Relaxed structures from a DFT study of interstitial Pd in HfSiO4 (I41/amd)

They can include metastable forms and reference structures, such as a clean host or a free molecule. Learned potentials proposed many of the starting structures, and made any amorphous part.

A periodic cell (Hf16O64PdSi16, charge -1, net moment 1 μB), relaxed in DD-RSH-CAM with forces of up to 0.13 eV/Å left:
97
Lattice="6.5812 -6.5812 5.9708 6.5812 6.5812 5.9708 -6.5812 -6.5812 5.9708" pbc="T T T"
O 1.197 -1.711 2.649
O -1.297 -2.128 2.81
Si -0.025 -1.682 3.721
Hf 3.295 1.627 3.713
O 3.312 -2.864 4.145
O 3.28 -0.458 4.139
O -0.011 -0.473 4.824
O 0.089 -2.855 4.854
Hf 0.037 -4.923 5.219
Si 3.297 -1.66 5.218
O -4.384 -4.851 5.546
O 4.519 -4.977 5.64
O -2.022 -4.942 5.641
O 2.112 -4.909 5.611
O 2.098 1.608 5.633
O 4.504 1.623 5.635
O 2.106 -1.657 6.306
O 4.505 -1.653 6.289
Si 3.3 -4.951 6.706
Si -3.25 -4.938 6.691
Hf 0.01 -1.651 6.698
Hf 6.582 -1.649 6.718
Si 3.296 1.593 6.701
Hf 6.626 4.952 6.697
O 7.138 -5.998 6.935
O 0.035 -6.146 7.139
O 0.024 -3.736 7.146
O 6.596 -3.686 7.118
O 6.591 0.433 7.134
O 6.63 2.827 7.088
O 3.06 -6.165 7.752
O -3.254 -6.149 7.764
O 3.313 -3.752 7.791
O -3.271 -3.742 7.774
O 3.317 0.397 7.779
O 3.246 2.783 7.787
Hf 3.219 -8.342 8.206
Hf -3.304 -8.236 8.204
Pd 5.197 -6.604 8.232
Si 0.02 -4.941 8.213
Si 6.643 -4.924 8.177
Hf 3.299 -1.666 8.203
Si 6.604 1.651 8.195
O 1.169 -8.256 8.615
O -1.226 -8.223 8.625
O -1.208 -1.658 8.605
O 1.213 -1.647 8.619
O 5.381 -1.635 8.643
O 7.794 -1.642 8.632
O -1.196 -4.954 9.273
O 1.209 -4.915 9.306
O 7.827 -4.892 9.301
O 5.4 1.641 9.271
O 7.809 1.649 9.268
O 5.446 -4.591 9.415
Si -0.025 -8.229 9.7
Hf 3.3 -4.914 9.728
Si -0.004 -1.657 9.68
Si 6.595 -1.635 9.709
Hf 3.322 1.637 9.691
Hf 9.898 1.628 9.707
O 3.19 -9.446 10.121
O 3.238 -7.026 10.131
O 9.868 -2.876 10.091
O 3.275 -2.847 10.118
O 9.877 -0.468 10.133
O 3.306 -0.443 10.118
O 0 -2.867 10.741
O -0.002 -9.428 10.768
O 0.001 -7.019 10.766
O 6.639 -2.801 10.824
O -0.017 -0.458 10.754
O 6.598 -0.418 10.771
Hf 0.082 -11.515 11.184
Si 3.264 -8.239 11.19
Hf 0.009 -4.932 11.191
Hf 6.595 -4.91 11.184
Si 9.876 -1.692 11.189
Si 3.311 -1.645 11.19
O 4.5 -4.967 11.63
O 2.102 -4.938 11.614
O 4.486 -8.26 12.244
O 2.08 -8.225 12.286
O 11.07 -1.768 12.257
O 2.121 -1.666 12.267
O 4.518 -1.655 12.256
O 8.665 -1.702 12.261
Si 3.298 -4.953 12.699
Hf 6.587 -1.644 12.682
O 6.587 -6.155 13.101
O 6.585 -3.74 13.103
O 3.291 -6.159 13.77
O 3.309 -3.742 13.762
Hf 3.292 -8.245 14.174
Si 6.586 -4.953 14.171
O 7.799 -4.962 15.237
O 5.38 -4.947 15.238

A periodic cell (Hf16O64PdSi16, charge -2), relaxed in DD-RSH-CAM with forces of up to 0.20 eV/Å left:
97
Lattice="6.5812 -6.5812 5.9708 6.5812 6.5812 5.9708 -6.5812 -6.5812 5.9708" pbc="T T T"
O -1.164 -1.79 2.679
O 1.234 -1.667 2.65
Si 0.044 -1.687 3.741
Hf 3.458 1.615 3.691
O 3.27 -2.826 4.112
O 3.325 -0.44 4.139
O 0.048 -2.871 4.827
O 0.031 -0.456 4.778
Hf 0.025 -4.964 5.235
Si 3.312 -1.649 5.212
O 2.109 -4.944 5.521
O 4.481 -4.777 5.543
O -4.47 -4.943 5.634
O -2.078 -4.922 5.595
O 4.535 1.62 5.63
O 2.126 1.607 5.653
O 2.11 -1.629 6.288
O 4.533 -1.641 6.264
Si -3.252 -4.955 6.695
Hf 0.042 -1.7 6.726
Hf 6.606 -1.641 6.711
Si 3.329 1.585 6.706
Hf 6.617 4.875 6.711
Si 3.167 -5.037 6.786
O -0.206 -6.172 7.053
O 0.13 -3.771 7.124
O 6.665 -3.705 7.121
O 6.63 2.82 7.14
O 6.788 -6.101 7.155
O 6.58 0.404 7.158
Pd 4.578 -6.437 7.735
O 3.301 -3.665 7.736
O -3.246 -6.171 7.756
O -3.2 -3.753 7.772
O 3.347 0.387 7.785
O 3.318 2.767 7.807
O 1.924 -5.655 7.879
Hf 3.17 -8.363 8.25
Hf -3.276 -8.258 8.199
Si 0.34 -5.027 8.189
Si 6.739 -4.866 8.235
Hf 3.324 -1.695 8.205
Si 6.61 1.616 8.215
O 1.141 -8.265 8.605
O -1.232 -8.247 8.645
O -1.167 -1.681 8.621
O 5.417 -1.67 8.616
O 7.828 -1.662 8.634
O 1.236 -1.633 8.659
O -1.045 -5.047 9.238
O 7.95 -4.91 9.281
O 5.4 1.64 9.279
O 7.819 1.617 9.26
O 5.567 -4.784 9.35
Hf 3.214 -4.956 9.599
O 1.172 -4.519 9.575
Si -0.03 -8.229 9.707
Si 6.616 -1.666 9.693
Si 0.018 -1.638 9.719
Hf 3.313 1.603 9.709
Hf 9.916 1.645 9.734
O 3.268 -9.469 10.145
O 3.186 -7.061 10.118
O 3.363 -2.868 10.104
O 9.898 -2.888 10.094
O 3.322 -0.461 10.137
O 9.941 -0.488 10.147
O 6.6 -0.45 10.743
O 0.019 -9.429 10.772
O 0.054 -7.026 10.774
O -0.03 -2.792 10.841
O 6.641 -2.836 10.799
O -0.014 -0.419 10.788
Hf -0.031 -11.495 11.182
Si 3.29 -8.243 11.202
Hf 0.046 -4.907 11.206
Hf 6.63 -4.936 11.196
Si 3.32 -1.687 11.183
Si 9.919 -1.706 11.208
O 4.553 -4.991 11.622
O 2.107 -5.022 11.705
O 4.528 -8.241 12.241
O 11.135 -1.902 12.236
O 2.114 -8.258 12.304
O 2.11 -1.692 12.251
O 4.513 -1.693 12.264
O 8.693 -1.693 12.272
Si 3.357 -4.986 12.696
Hf 6.578 -1.623 12.663
O 6.631 -6.181 13.109
O 6.614 -3.751 13.098
O 3.372 -6.183 13.789
O 3.346 -3.759 13.757
Hf 3.329 -8.245 14.195
Si 6.624 -4.961 14.163
O 5.42 -4.951 15.228
O 7.82 -4.952 15.249

A periodic cell (Hf16O64PdSi16, charge -3, net moment 1 μB), relaxed in DD-RSH-CAM with forces of up to 0.17 eV/Å left:
97
Lattice="6.5812 -6.5812 5.9708 6.5812 6.5812 5.9708 -6.5812 -6.5812 5.9708" pbc="T T T"
O -1.195 -1.842 2.745
O 1.225 -1.663 2.669
Hf 3.464 1.616 3.687
Si 0.037 -1.697 3.754
O 3.257 -2.826 4.109
O 3.316 -0.44 4.135
O 0.069 -2.877 4.85
O 0.029 -0.459 4.789
Hf 0.035 -4.967 5.24
Si 3.309 -1.649 5.207
O 2.121 -4.962 5.526
O 4.483 -4.738 5.534
O -4.455 -4.927 5.622
O -2.066 -4.923 5.604
O 4.526 1.591 5.618
O 2.12 1.61 5.665
O 2.111 -1.625 6.288
O 4.533 -1.641 6.254
Si -3.248 -4.95 6.692
Hf 0.045 -1.7 6.728
Hf 6.608 -1.629 6.699
Si 3.331 1.579 6.707
Hf 6.555 4.902 6.722
Si 3.192 -5.055 6.787
O -0.193 -6.171 7.062
O 0.146 -3.774 7.133
O 6.667 -3.663 7.139
O 6.575 2.79 7.143
O 6.876 -6.027 7.154
O 6.569 0.386 7.172
Pd 4.647 -6.45 7.663
O 3.301 -3.663 7.723
O -3.236 -6.157 7.763
O -3.201 -3.744 7.759
O 3.352 0.375 7.779
O 3.292 2.737 7.833
O 1.945 -5.659 7.878
Hf 3.21 -8.367 8.208
Hf -3.297 -8.253 8.183
Si 0.356 -5.028 8.198
Si 6.756 -4.835 8.242
Hf 3.326 -1.698 8.207
Si 6.596 1.608 8.219
O 1.153 -8.262 8.602
O -1.233 -8.246 8.646
O -1.169 -1.682 8.606
O 5.412 -1.67 8.619
O 7.826 -1.644 8.635
O 1.233 -1.633 8.655
O -1.041 -5.035 9.234
O 7.953 -4.881 9.307
O 5.397 1.623 9.299
O 7.814 1.615 9.261
O 5.573 -4.783 9.352
Hf 3.243 -4.959 9.567
O 1.184 -4.532 9.583
Si -0.021 -8.228 9.7
Si 6.613 -1.662 9.692
Si 0.011 -1.631 9.714
Hf 3.309 1.61 9.713
Hf 9.919 1.644 9.737
O 3.262 -9.465 10.146
O 3.212 -7.05 10.104
O 3.361 -2.858 10.105
O 9.849 -2.893 10.054
O 3.33 -0.455 10.13
O 9.964 -0.504 10.159
O 6.593 -0.448 10.743
O 0.029 -9.428 10.767
O 0.053 -7.022 10.768
O -0.051 -2.788 10.821
O 6.637 -2.834 10.796
O -0.025 -0.396 10.752
Hf -0.029 -11.501 11.198
Si 3.296 -8.233 11.189
Hf 0.047 -4.886 11.22
Hf 6.63 -4.934 11.197
Si 3.322 -1.675 11.187
Si 9.894 -1.743 11.205
O 4.549 -4.987 11.629
O 2.088 -5.03 11.738
O 4.532 -8.238 12.234
O 11.032 -2.12 12.244
O 2.12 -8.237 12.295
O 4.528 -1.692 12.257
O 8.654 -1.675 12.252
O 2.135 -1.641 12.262
Si 3.35 -4.983 12.701
Hf 6.579 -1.624 12.674
O 6.63 -6.18 13.113
O 6.615 -3.754 13.098
O 3.378 -6.179 13.799
O 3.344 -3.755 13.76
Hf 3.324 -8.243 14.191
Si 6.622 -4.96 14.167
O 5.413 -4.941 15.223
O 7.814 -4.957 15.253

A periodic cell (Hf16O64PdSi16, charge -4), relaxed in DD-RSH-CAM with forces of up to 0.15 eV/Å left:
97
Lattice="6.5812 -6.5812 5.9708 6.5812 6.5812 5.9708 -6.5812 -6.5812 5.9708" pbc="T T T"
O 1.217 -1.867 2.685
O -1.193 -1.646 2.656
Hf 3.248 1.669 3.607
Si 0.018 -1.688 3.734
O 3.246 -2.777 4.09
O 3.325 -0.405 4.114
O -0.005 -2.87 4.841
O 0.037 -0.474 4.791
Si 3.292 -1.612 5.198
Hf 0.11 -4.962 5.291
O 4.503 -4.529 5.349
O -2.03 -4.951 5.54
O -4.359 -4.663 5.498
O 2.263 -5.01 5.667
O 2.092 1.615 5.658
O 4.537 1.59 5.781
O 2.091 -1.665 6.285
O 4.492 -1.62 6.278
Si 3.655 -5.027 6.708
Hf -0.003 -1.681 6.724
Hf 6.588 -1.656 6.712
Si 3.276 1.612 6.743
Hf 6.528 4.896 6.72
Si -3.163 -5.019 6.763
O 5.284 -5.697 7.034
O 0.178 -6.175 7.091
O -0.119 -3.775 7.147
O 6.604 2.827 7.143
O 6.566 -3.651 7.182
O 6.647 0.411 7.166
Pd -4.935 -6.35 7.462
O -3.274 -3.651 7.743
O 3.112 -6.175 7.834
O 3.409 -3.774 7.778
O 3.252 0.395 7.811
O 3.256 2.838 7.803
O -1.994 -5.698 7.891
Hf -3.238 -8.267 8.205
Hf 3.283 -8.209 8.214
Si -0.365 -5.027 8.217
Si 6.454 -5.019 8.161
Hf 3.295 -1.682 8.2
Si 6.602 1.626 8.223
O -1.161 -8.272 8.624
O 1.23 -8.253 8.646
O 1.201 -1.666 8.64
O -1.201 -1.621 8.647
O 5.364 -1.616 8.629
O 7.784 -1.632 8.643
O 5.383 1.634 9.248
O 1.027 -5.01 9.258
O 7.796 1.654 9.316
O 5.321 -4.951 9.385
O 7.651 -4.663 9.426
Hf 3.182 -4.962 9.633
O -1.212 -4.529 9.576
Si 0.028 -8.233 9.712
Si -0.001 -1.612 9.727
Si 6.569 -1.637 9.7
Hf 3.3 1.669 9.732
Hf 9.898 1.685 9.704
O 3.373 -9.369 10.075
O 3.276 -7.003 10.143
O 3.295 -2.87 10.085
O 9.82 -2.834 10.106
O 3.254 -0.474 10.134
O 9.91 -0.434 10.132
O 0.052 -9.414 10.79
O -0.038 -7.015 10.764
O 0.046 -2.777 10.834
O 6.5 -2.788 10.821
O -0.033 -0.405 10.81
O 6.596 -0.421 10.752
Si 3.304 -8.219 11.196
Hf -0.026 -4.896 11.193
Hf 6.573 -4.912 11.162
Si 3.274 -1.687 11.191
Si 9.844 -1.652 11.183
Hf 0.043 -11.495 11.319
O 2.076 -4.927 11.579
O 4.489 -4.948 11.647
O 2.074 -1.866 12.24
O 2.089 -8.213 12.252
O 4.508 -8.197 12.267
O 8.642 -1.672 12.25
O 11.033 -1.692 12.271
O 4.484 -1.646 12.27
Si 3.27 -4.955 12.672
Hf 6.59 -1.628 12.68
O 6.621 -6.186 13.085
O 6.617 -3.743 13.093
O 3.225 -6.17 13.729
O 3.269 -3.755 13.753
Hf 3.284 -8.236 14.186
Si 6.597 -4.969 14.153
O 5.335 -4.991 15.114
O 7.78 -4.966 15.238

A periodic cell (Hf16O64PdSi16, charge +2, net moment 2 μB), relaxed in DD-RSH-CAM with forces of up to 0.23 eV/Å left:
97
Lattice="6.5812 -6.5812 5.9708 6.5812 6.5812 5.9708 -6.5812 -6.5812 5.9708" pbc="T T T"
Pd 1.643 0.139 1.499
O -1.207 -1.71 2.651
O 1.222 -1.617 2.666
Si -0.016 -1.64 3.743
Hf 3.364 1.673 3.767
O 3.302 -0.45 4.115
O 3.324 -2.858 4.165
O 0.029 -2.844 4.806
O -0.024 -0.414 4.787
Hf 0.031 -4.932 5.206
Si 3.291 -1.63 5.231
O 2.079 -4.944 5.648
O 4.46 -4.923 5.618
O -2.039 -4.823 5.56
O 2.083 1.636 5.596
O 4.492 1.648 5.643
O -4.487 -4.997 5.845
O 2.081 -1.636 6.296
O 4.495 -1.619 6.301
Si 3.277 -4.935 6.729
Si -3.109 -4.832 6.718
Hf -0.002 -1.646 6.727
Hf 6.58 -1.627 6.724
Si 3.267 1.642 6.705
Hf 6.427 4.803 6.666
O -0.014 -6.139 7.135
O -0.002 -3.728 7.142
O 6.481 -3.701 7.105
O 6.592 0.429 7.126
O 6.582 2.821 7.121
O 6.221 -6.107 7.175
O -2.935 -6.107 7.763
O 3.3 -6.139 7.803
O -3.195 -3.702 7.834
O 3.288 -3.728 7.797
O 3.268 0.445 7.789
O 3.264 2.846 7.783
Hf 3.271 -8.223 8.232
Si 0.01 -4.934 8.21
Si 6.395 -4.831 8.221
Hf 3.288 -1.646 8.212
Si 6.586 1.619 8.206
Hf -3.139 -8.36 8.274
O -1.155 -8.271 8.643
O 1.227 -8.212 8.629
O 5.366 -1.653 8.639
O 7.779 -1.654 8.627
O -1.209 -1.621 8.638
O 1.205 -1.636 8.642
O 7.773 -4.996 9.094
O -1.174 -4.922 9.32
O 1.208 -4.944 9.29
O 5.375 1.635 9.252
O 7.787 1.645 9.282
O 5.325 -4.822 9.379
Si 0.05 -8.235 9.718
Hf 3.255 -4.933 9.733
Si 6.577 -1.652 9.707
Si -0.004 -1.631 9.707
Hf 3.316 1.646 9.658
Hf 9.857 1.615 9.719
O 3.253 -9.446 10.131
O 3.299 -7.027 10.127
O 9.837 -2.857 10.128
O 3.257 -2.844 10.132
O 9.854 -0.447 10.131
O 3.311 -0.414 10.151
O 0.029 -9.439 10.781
O 0.013 -7.028 10.778
O -0.037 -2.858 10.774
O 6.616 -2.864 10.779
O -0.016 -0.451 10.823
O 6.569 -0.446 10.783
Hf -0.079 -11.488 11.171
Si 3.29 -8.233 11.203
Hf 0.013 -4.968 11.189
Si 9.818 -1.654 11.192
Si 3.302 -1.64 11.195
Hf 6.55 -4.936 11.254
O 2.08 -4.936 11.628
O 4.492 -4.946 11.656
O 2.088 -8.235 12.282
O 4.502 -8.235 12.27
O 4.493 -1.709 12.286
O 11.022 -1.69 12.266
O 2.065 -1.616 12.272
O 8.641 -1.631 12.281
Si 3.282 -4.963 12.704
Hf 6.596 -1.642 12.68
O 6.599 -6.137 13.12
O 6.604 -3.735 13.126
O 3.274 -6.153 13.784
O 3.285 -3.76 13.788
Hf 3.288 -8.208 14.182
Si 6.6 -4.939 14.203
O 5.377 -4.933 15.266
O 7.784 -4.946 15.313

A periodic cell (Hf16O64PdSi16, charge +2, net moment 2 μB), relaxed in HSE06 with forces of up to 0.15 eV/Å left:
97
Lattice="6.5812 -6.5812 5.9708 6.5812 6.5812 5.9708 -6.5812 -6.5812 5.9708" pbc="T T T"
Pd 1.643 0.133 1.499
O -1.214 -1.713 2.65
O 1.231 -1.64 2.669
Si -0.019 -1.647 3.745
Hf 3.363 1.674 3.765
O 3.298 -0.44 4.111
O 3.321 -2.862 4.164
O 0.032 -2.854 4.809
O -0.024 -0.41 4.787
Hf 0.032 -4.935 5.206
Si 3.29 -1.627 5.23
O 2.073 -4.943 5.647
O 4.468 -4.92 5.617
O -2.037 -4.823 5.552
O 2.074 1.634 5.591
O 4.497 1.648 5.642
O -4.499 -4.988 5.832
O 2.073 -1.632 6.297
O 4.502 -1.617 6.302
Si 3.278 -4.934 6.729
Si -3.114 -4.832 6.714
Hf -0.002 -1.646 6.728
Hf 6.581 -1.624 6.723
Si 3.265 1.642 6.703
Hf 6.427 4.806 6.667
O -0.016 -6.146 7.133
O -0.003 -3.721 7.139
O 6.484 -3.696 7.104
O 6.592 0.424 7.124
O 6.587 2.829 7.12
O 6.198 -6.117 7.178
O -2.912 -6.117 7.76
O 3.303 -6.146 7.805
O -3.198 -3.696 7.834
O 3.289 -3.721 7.799
O 3.266 0.437 7.79
O 3.26 2.853 7.783
Hf 3.272 -8.223 8.229
Si 0.008 -4.934 8.209
Si 6.4 -4.831 8.225
Hf 3.288 -1.647 8.21
Si 6.589 1.62 8.206
Hf -3.14 -8.358 8.273
O -1.158 -8.269 8.642
O 1.234 -8.211 8.627
O 5.359 -1.653 8.638
O 7.785 -1.656 8.625
O -1.216 -1.618 8.637
O 1.213 -1.632 8.641
O 7.785 -4.988 9.107
O -1.182 -4.919 9.321
O 1.213 -4.942 9.291
O 5.369 1.634 9.253
O 7.795 1.644 9.286
O 5.323 -4.822 9.387
Si 0.052 -8.233 9.719
Hf 3.254 -4.936 9.733
Si 6.577 -1.653 9.707
Si -0.003 -1.627 9.708
Hf 3.316 1.647 9.655
Hf 9.859 1.621 9.718
O 3.25 -9.455 10.128
O 3.303 -7.021 10.124
O 3.253 -2.855 10.129
O 9.833 -2.862 10.124
O 9.855 -0.437 10.129
O 3.311 -0.409 10.151
O 0.034 -9.443 10.785
O 0.012 -7.018 10.78
O -0.035 -2.862 10.775
O 6.618 -2.873 10.782
O -0.012 -0.44 10.828
O 6.565 -0.44 10.785
Hf -0.076 -11.487 11.172
Si 3.291 -8.234 11.202
Hf 0.01 -4.961 11.19
Si 9.816 -1.651 11.19
Si 3.305 -1.646 11.193
Hf 6.551 -4.935 11.256
O 2.072 -4.937 11.624
O 4.498 -4.947 11.656
O 2.082 -8.238 12.284
O 4.509 -8.234 12.271
O 4.5 -1.712 12.287
O 11.025 -1.688 12.267
O 2.055 -1.639 12.27
O 8.634 -1.629 12.283
Si 3.278 -4.961 12.704
Hf 6.594 -1.642 12.684
O 6.601 -6.144 13.12
O 6.607 -3.728 13.125
O 3.275 -6.157 13.786
O 3.28 -3.752 13.789
Hf 3.287 -8.205 14.183
Si 6.602 -4.939 14.205
O 5.37 -4.933 15.267
O 7.793 -4.948 15.317

A periodic cell (Hf16O64PdSi16, charge -1, atomic moments summing to 0.8 μB), relaxed in r2SCAN:
97
Lattice="6.5812 -6.5812 5.9708 6.5812 6.5812 5.9708 -6.5812 -6.5812 5.9708" pbc="T T T"
O -1.232 -1.754 2.653
O 1.213 -1.713 2.666
Si -0.014 -1.676 3.727
Hf 3.325 1.659 3.728
O 3.285 -2.844 4.142
O 3.25 -0.424 4.161
O -0.003 -2.868 4.83
O -0.03 -0.438 4.781
Hf -0.003 -4.935 5.227
Si 3.27 -1.638 5.234
O -4.378 -4.389 5.449
O -2.035 -4.916 5.62
O 2.065 -4.928 5.638
O 4.478 -4.877 5.581
O 2.062 1.649 5.64
O 4.501 1.647 5.638
O 2.055 -1.647 6.312
O 4.492 -1.623 6.301
Pd -4.987 -6.304 6.739
Si -3.273 -4.884 6.695
Si 3.298 -4.913 6.699
Hf 6.568 -1.658 6.708
Hf -0.021 -1.645 6.71
Si 3.277 1.649 6.711
Hf 6.465 4.86 6.714
O 0.007 -6.147 7.147
O 0.002 -3.712 7.137
O 6.508 -3.72 7.119
O 6.589 0.406 7.128
O 6.554 2.822 7.117
O 6.055 -6.246 7.261
O 3.29 -6.13 7.779
O -3.244 -3.682 7.814
O 3.299 -3.697 7.778
O 3.281 0.432 7.783
O 3.26 2.873 7.783
O -2.916 -6.082 7.934
Hf -3.273 -8.215 8.235
Hf 3.281 -8.196 8.198
Si 6.58 -4.972 8.181
Si 0.017 -4.922 8.219
Hf 3.273 -1.622 8.215
Si 6.579 1.618 8.207
O -1.216 -8.247 8.62
O 1.215 -8.213 8.624
O 7.78 -1.658 8.613
O -1.241 -1.648 8.594
O 1.191 -1.639 8.64
O 5.35 -1.621 8.619
O -1.159 -4.868 9.342
O 1.248 -4.918 9.281
O 5.381 -4.851 9.322
O 7.78 -4.927 9.32
O 5.367 1.642 9.28
O 7.799 1.647 9.278
Si -0.003 -8.206 9.695
Hf 3.32 -4.9 9.692
Si -0.047 -1.638 9.697
Si 6.565 -1.639 9.696
Hf 3.294 1.725 9.693
Hf 9.873 1.657 9.695
O 3.371 -9.337 10.024
O 3.288 -6.95 10.114
O 3.329 -2.831 10.084
O 9.836 -2.849 10.107
O 3.245 -0.4 10.123
O 9.851 -0.418 10.11
O -0.031 -9.408 10.775
O -0.011 -6.987 10.764
O -0.059 -2.859 10.775
O 6.566 -2.838 10.792
O -0.133 -0.428 10.766
O 6.571 -0.419 10.772
Hf -0.001 -11.469 11.169
Si 3.287 -8.188 11.171
Hf 0.01 -4.931 11.189
Hf 6.578 -4.927 11.168
Si 3.277 -1.635 11.186
Si 9.818 -1.639 11.179
O 2.074 -4.896 11.612
O 4.506 -4.91 11.616
O 2.063 -8.195 12.246
O 2.044 -1.875 12.23
O 4.494 -8.21 12.257
O 11.017 -1.7 12.27
O 4.484 -1.62 12.277
O 8.61 -1.617 12.26
Si 3.29 -4.914 12.69
Hf 6.559 -1.637 12.685
O 6.571 -6.156 13.078
O 6.585 -3.712 13.095
O 3.273 -6.143 13.753
O 3.315 -3.712 13.786
Hf 3.273 -8.22 14.163
Si 6.571 -4.941 14.158
O 7.781 -4.959 15.241
O 5.346 -4.934 15.221

A periodic cell (Hf16O64PdSi16, charge -1, atomic moments summing to 0.8 μB), relaxed in r2SCAN:
97
Lattice="6.5812 -6.5812 5.9708 6.5812 6.5812 5.9708 -6.5812 -6.5812 5.9708" pbc="T T T"
O -1.247 -1.875 2.697
O 1.194 -1.62 2.65
Si -0.014 -1.635 3.741
Hf 3.288 1.647 3.729
O 3.275 -2.838 4.135
O 3.281 -0.419 4.156
O 0.037 -2.831 4.842
O -0.046 -0.4 4.804
Hf 0.029 -4.9 5.235
Si 3.274 -1.639 5.231
O -4.449 -4.869 5.584
O -2.042 -4.918 5.646
O 2.09 -4.851 5.605
O 4.49 -4.926 5.607
O 2.076 1.642 5.647
O 4.508 1.647 5.649
O 4.489 -1.658 6.314
O 2.059 -1.621 6.308
Si 3.289 -4.971 6.746
Si -3.274 -4.922 6.708
Hf -0.017 -1.622 6.712
Hf 6.564 -1.639 6.735
Si 3.288 1.618 6.72
Hf 6.598 4.948 6.692
O 6.956 -6.082 6.993
O 0 -6.13 7.148
O 0.008 -3.696 7.149
O 6.628 -3.682 7.113
O 6.564 0.438 7.144
O 6.607 2.87 7.112
O 2.765 -6.246 7.666
O -3.284 -6.148 7.779
O -3.289 -3.712 7.79
O 3.218 -3.72 7.809
O 3.298 0.406 7.798
O 3.262 2.822 7.81
Hf 3.174 -8.302 8.213
Hf -3.313 -8.218 8.213
Pd 4.885 -6.304 8.188
Si 0.007 -4.913 8.228
Si 6.598 -4.884 8.232
Hf 3.277 -1.658 8.22
Si 6.581 1.668 8.208
O 1.145 -8.281 8.628
O -1.262 -8.198 8.637
O -1.236 -1.646 8.615
O 1.202 -1.622 8.626
O 7.785 -1.628 8.641
O 5.353 -1.613 8.651
O -1.226 -4.928 9.289
O 1.188 -4.877 9.346
O 7.837 -4.917 9.307
O 5.365 1.685 9.286
O 7.797 1.671 9.282
O 5.494 -4.389 9.478
Si -0.054 -8.221 9.718
Hf 3.289 -4.887 9.729
Si -0.021 -1.638 9.693
Si 6.577 -1.607 9.727
Hf 3.301 1.651 9.708
Hf 9.869 1.655 9.73
O 3.232 -9.44 10.123
O 3.159 -7.009 10.132
O 9.87 -2.868 10.097
O 3.261 -2.826 10.123
O 3.28 -0.406 10.134
O 9.843 -0.437 10.146
O -0.037 -9.43 10.791
O -0.021 -7 10.788
O -0.006 -2.844 10.784
O -0.041 -0.424 10.767
O 6.578 -0.369 10.783
O 6.662 -2.756 10.874
Hf 0.034 -11.504 11.199
Si 3.244 -8.22 11.201
Hf 0.001 -4.924 11.202
Hf 6.584 -4.857 11.205
Si 9.859 -1.676 11.2
Si 3.288 -1.625 11.203
O 4.49 -4.959 11.628
O 2.056 -4.934 11.647
O 2.05 -8.229 12.303
O 4.482 -8.221 12.258
O 8.64 -1.755 12.274
O 2.075 -1.666 12.278
O 11.085 -1.712 12.261
O 4.506 -1.632 12.274
Si 3.28 -4.942 12.71
Hf 6.572 -1.614 12.7
O 6.571 -6.149 13.114
O 6.551 -3.708 13.115
O 3.279 -6.156 13.79
O 3.294 -3.713 13.774
Hf 3.27 -8.227 14.188
Si 6.568 -4.932 14.186
O 5.353 -4.932 15.257
O 7.791 -4.934 15.259

A periodic cell (Hf16O64PdSi16, charge -3, atomic moments summing to 0.8 μB), relaxed in r2SCAN:
97
Lattice="6.5812 -6.5812 5.9708 6.5812 6.5812 5.9708 -6.5812 -6.5812 5.9708" pbc="T T T"
Pd 1.383 0.11 1.31
O 1.182 -2.162 2.683
O -1.224 -1.67 2.667
Si 0.033 -1.739 3.715
Hf 3.265 1.664 3.727
O 3.243 -2.795 4.091
O 3.255 -0.39 4.157
O 0.106 -0.489 4.767
O -0.028 -2.896 4.875
Si 3.305 -1.632 5.21
Hf 0.172 -4.961 5.268
O 4.488 -4.505 5.346
O -1.917 -4.885 5.617
O -4.319 -4.76 5.567
O 4.53 1.617 5.636
O 2.234 -5.034 5.688
O 2.112 1.64 5.668
O 2.115 -1.69 6.323
O 4.537 -1.628 6.271
Si 3.645 -5.034 6.72
Si -3.125 -4.841 6.688
Hf 0.037 -1.663 6.706
Hf 6.619 -1.695 6.717
Si 3.33 1.617 6.731
Hf 6.489 4.811 6.723
O 5.252 -5.706 7.026
O 6.646 0.368 7.142
O 6.573 2.753 7.083
O 0.052 -6.17 7.163
O 0.089 -3.731 7.165
O 6.577 -3.652 7.205
O -2.981 -6.056 7.777
O 3.442 -3.769 7.794
O -3.213 -3.66 7.799
O 3.339 0.386 7.791
O 3.322 2.837 7.803
O 3.089 -6.181 7.864
Si 6.503 -5.067 8.135
Hf -3.324 -8.26 8.206
Hf 3.281 -8.206 8.226
Si 0.041 -4.949 8.236
Hf 3.333 -1.705 8.198
Si 6.626 1.586 8.216
O 1.237 -8.277 8.634
O -1.185 -8.234 8.637
O -1.179 -1.65 8.6
O 5.388 -1.618 8.633
O 1.255 -1.656 8.662
O 7.834 -1.641 8.672
O -1.178 -4.92 9.31
O 1.236 -4.915 9.328
O 5.404 1.617 9.265
O 7.83 1.593 9.314
O 5.405 -4.972 9.394
O 7.786 -4.713 9.395
Si 0.023 -8.257 9.711
Hf 3.326 -4.967 9.684
Si 0.009 -1.646 9.713
Si 6.595 -1.648 9.721
Hf 3.342 1.646 9.702
Hf 9.924 1.695 9.682
O 3.353 -9.424 10.091
O 3.368 -2.886 10.075
O 9.908 -2.855 10.127
O 3.315 -0.444 10.146
O 9.93 -0.425 10.13
O 3.298 -7.015 10.153
O 0.08 -9.448 10.799
O 0.035 -7.02 10.766
O -0.037 -2.891 10.757
O 6.531 -2.836 10.825
O -0.077 -0.451 10.804
O 6.598 -0.428 10.797
Si 3.323 -8.243 11.205
Hf 0.022 -4.968 11.185
Hf 6.627 -4.939 11.157
Si 3.324 -1.698 11.178
Si 9.844 -1.643 11.198
Hf -0.034 -11.536 11.331
O 4.538 -4.968 11.634
O 2.1 -4.946 11.598
O 2.084 -1.864 12.197
O 2.112 -8.253 12.286
O 4.548 -8.225 12.267
O 4.52 -1.662 12.274
O 8.618 -1.669 12.252
O 11.022 -1.688 12.307
Si 3.31 -4.966 12.682
Hf 6.569 -1.671 12.716
O 6.674 -6.192 13.064
O 6.633 -3.745 13.106
O 3.275 -6.2 13.73
O 3.307 -3.769 13.764
Hf 3.317 -8.209 14.199
Si 6.642 -4.986 14.168
O 5.365 -5.04 15.131
O 7.852 -4.989 15.246
